Calculated properties

1. Na2MnGe2Se6 (space group No. 140), after r2SCAN+rVV10 structural relaxation: PBEsol with its own U and V m_spin(Mn) 4.43 μ_B
2. MnPt (space group P4/mmm): HSE06 hybrid DFT volume 15.1 Å³/atom; vs measured: volume = 13.79 Å³/atom (diffraction)
3. Cs2KMnF6 (space group Fm-3m): r2SCAN+U m_spin(Mn) 3.31 μ_B
4. pyrochlore Yb2Ti2O7: optB88-vdW E_f -3.35 eV per atom
5. orthorhombic LiCuVO4: DFT (PBE) E_f -1.82 eV per atom
6. rock-salt MnO (space group Fm-3m): vdW-DF2 (remark: without LO-TO splitting) top zone-centre optical mode 148 cm⁻¹; vs measured: highest zone-centre phonon = 292 cm⁻¹ (antiferromagnetic, rhombohedrally distorted rocksalt, single crystal, 5 K, far-infrared reflectivity)
7. aragonite-type SrCO3: HSE06 hybrid DFT computed smallest direct band-gap energy Eg,dir 6.50 eV
8. CsCl-type TlBr (space group Pm-3m): DFT-LDA orientation-averaged shear modulus G 13.1 GPa, Young's modulus (isotropic average) 34.8 GPa, Poisson's ratio (polycrystalline average) 0.327, c11 50.4 GPa, c12 25.2 GPa, c13 25.2 GPa; vs measured: shear modulus = 8.8 GPa, Young's modulus = 24 GPa, Poisson's ratio = 0.324 (CsCl type, single crystal, 293 K, Hill average of single-crystal constants, ultrasonic pulse), C11 = 37.6 GPa (cubic, single crystal, 298 K), C12 = 14.8 GPa (cubic, single crystal, 298 K)
9. LaIn3 (space group No. 221): revPBE E_f -0.47 eV per atom; vs measured: formation enthalpy = -49.94 kcal/mol (AuCu3 type, 298 K, DTA)
10. β-GaS: r2SCAN, Reuss's bound, as under hydrostatic pressure bulk modulus K 12 GPa; vs measured: bulk modulus = 37 GPa
11. monoclinic LaNbO4: B3LYP volume 14.6 Å³/atom; vs measured: volume = 13.85 Å³/atom (diffraction)
12. perovskite KNiF3: vdW-DF-cx computed bandgap energy 1.38 eV; vs measured: band gap = 6.2 eV (cubic perovskite, approximate value)
13. TlCl (space group Pm-3m): optB86b-vdW a-axis length 3.814 Å; vs measured: a = 3.834 Å (CsCl type, 298 K)
14. double perovskite Sr2YNbO6: r2SCAN0 electronic part of the relative permittivity (εel) 3.82
15. L10 PtHg: OFR2 volume 17.3 Å³/atom; vs measured: volume = 16.88 Å³/atom (diffraction)
16. chalcopyrite CuInTe2: rev-vdW-DF2 volume 30.7 Å³/atom; vs measured: volume = 29.33 Å³/atom (diffraction)
17. orthorhombic SiS2, after r2SCAN+rVV10 structural relaxation: RPA E_f -0.78 eV per atom; vs measured: formation enthalpy = -250 kJ/mol (298 K, thermochemical tables)
18. alpha-ZrSi: RPBE E_f -0.91 eV per atom; vs measured: formation enthalpy = -35.3 kcal/mol (B27, 298 K)
19. rhodochrosite (MnCO3) (space group R-3c): PBE0 volume 10.3 Å³/atom; vs measured: volume = 10.29 Å³/atom (295 K, diffraction)
20. rock-salt RbF (space group Fm-3m): LAK bulk modulus K 36 GPa; vs measured: bulk modulus = 30.1 GPa (4.2 K)
21. geversite (PtSb2): DFT (PBE) E_f -0.47 eV per atom; vs measured: formation enthalpy = -0.5514 eV/atom (powder, high-temperature direct synthesis calorimetry)
22. Ti3SiC2 (space group P63/mmc): optB86b-vdW volume 11.9 Å³/atom; vs measured: volume = 11.96 Å³/atom (diffraction)
23. α-BeH2: RPBE a-axis length 4.337 Å, unit-cell parameter b 9.205 Å, c-axis lattice parameter 7.775 Å; vs measured: a = 4.16, b = 9.082, c = 7.707 Å (diffraction, on the paper's own axes)
24. KCu3S2 (space group C2/m): revPBE E_f -0.43 eV per atom